Computed values

1. ZnAl2S4 in P21: r2SCANh average volume per atom 24.9 Å3/atom [experiment: ZnAl2S4 (Fd-3m): volume 17.88 Å³/atom (diffraction)]
2. tetragonal Ti2SiO6 in P4_2/mcm, no. 132: r2SCAN average volume per atom 14.4 Å3/atom